r2SCAN+rVV10 predicts that MnScInSe3 (P2_1/m, no. 11) has a mean atomic volume of 25 Å^3/atom.
r2SCAN predicts that Ca2Pd3Ag (P6_3/mmc, no. 194) has a mean atomic volume of 19 Å^3/atom.
r2SCAN+rVV10 gives Ca(OH)I·4H2O (P-1, no. 2) a mean atomic volume of 10 Å^3/atom.
r2SCAN gives La5Ru3 (P-1) a mean atomic volume of 27 Å^3/atom.
r2SCAN+rVV10 gives SrCaMgAsP (Cmc2_1, no. 36) a mean atomic volume of 25 Å^3/atom.
r2SCAN gives Zr2Ru (P4/mmm, no. 123) a mean atomic volume of 19 Å^3/atom.
r2SCAN gives Yb5Si3 (P6_3/mcm, no. 193) a mean atomic volume of 25 Å^3/atom.
r2SCAN predicts that RhPd6Zn5 (Cmmm, no. 65) has a mean atomic volume of 14 Å^3/atom.
r2SCAN gives BaAuGa2 (Cmcm, no. 63) a mean atomic volume of 25 Å^3/atom.
r2SCAN+rVV10 gives Na3Tl3HgCl8 (R-3m, no. 166) a mean atomic volume of 28 Å^3/atom.
r2SCAN+rVV10 gives C12H12N2O2 (C2/c, no. 15) a mean atomic volume of 9 Å^3/atom.
r2SCAN gives HfZr2Ni4Bi2Sb2 (I-42m, no. 121) a mean atomic volume of 21 Å^3/atom.
r2SCAN gives Gd3MnAlS7 (P6_3, no. 173) a mean atomic volume of 21 Å^3/atom.
r2SCAN+rVV10 predicts that Cs2Li4BiAs (Pmm2) has a mean atomic volume of 30 Å^3/atom.
In the lab, TiIr3 (Pm-3m) shows a volume of 14.21 Å³/atom (diffraction). r2SCAN predicts that Cu3Au-type TiIr3 has a mean atomic volume of 14 Å^3/atom.
r2SCAN predicts that La6Si7Br3 (Pmmn, no. 59) has a mean atomic volume of 26 Å^3/atom.
r2SCAN predicts that Sc3AuZn (Cmcm, no. 63) has a mean atomic volume of 20 Å^3/atom.
In the lab, C12H4Cl4S4 (P21/c) shows a volume of 14.94 Å³/atom (123 K, diffraction). r2SCAN+rVV10 gives C12H4Cl4S4 (P2_1/c, no. 14) a mean atomic volume of 14 Å^3/atom.
r2SCAN gives NbSb (Cmcm, no. 63) a mean atomic volume of 21 Å^3/atom.
r2SCAN+U+rVV10 predicts that FrVI3 (P6_3/mmc, no. 194) has a mean atomic volume of 39 Å^3/atom.
r2SCAN predicts that ZrTi2Ni2Pd2As4 (Pm) has a mean atomic volume of 16 Å^3/atom.
r2SCAN predicts that KCu2NbS4 (Ama2, no. 40) has a mean atomic volume of 24 Å^3/atom.
Experiment gives Na2Ba (P63/mmc) a volume of 47.33 Å³/atom (diffraction). r2SCAN predicts that C14 Laves phase Na2Ba (P6_3/mmc, no. 194) has a mean atomic volume of 47 Å^3/atom.
r2SCAN gives Sc2HfPt9 (P4/mmm, no. 123) a mean atomic volume of 16 Å^3/atom.
r2SCAN+rVV10 predicts that Y2IrTe (R-3m) has a mean atomic volume of 26 Å^3/atom.
r2SCAN predicts that Gd3GaN (Pm-3m, no. 221) has a mean atomic volume of 22 Å^3/atom.
r2SCAN+rVV10 predicts that KMg4Bi3 (P4/mmm, no. 123) has a mean atomic volume of 31 Å^3/atom.
Measurements on C5H10N7NaO2 (P-1) find a volume of 9.58 Å³/atom (178 K, diffraction). r2SCAN+rVV10 predicts that C5H10N7NaO2 (P-1, no. 2) has a mean atomic volume of 9 Å^3/atom.
r2SCAN gives La2CuAg3Al4 (P-4m2, no. 115) a mean atomic volume of 21 Å^3/atom.
r2SCAN predicts that AuScO2 (P6_3/mmc, no. 194) has a mean atomic volume of 14 Å^3/atom.
r2SCAN predicts that La8CuSi2 (C2/m, no. 12) has a mean atomic volume of 30 Å^3/atom.
r2SCAN+rVV10 predicts that Bi7IrBr12 (R-3m, no. 166) has a mean atomic volume of 33 Å^3/atom.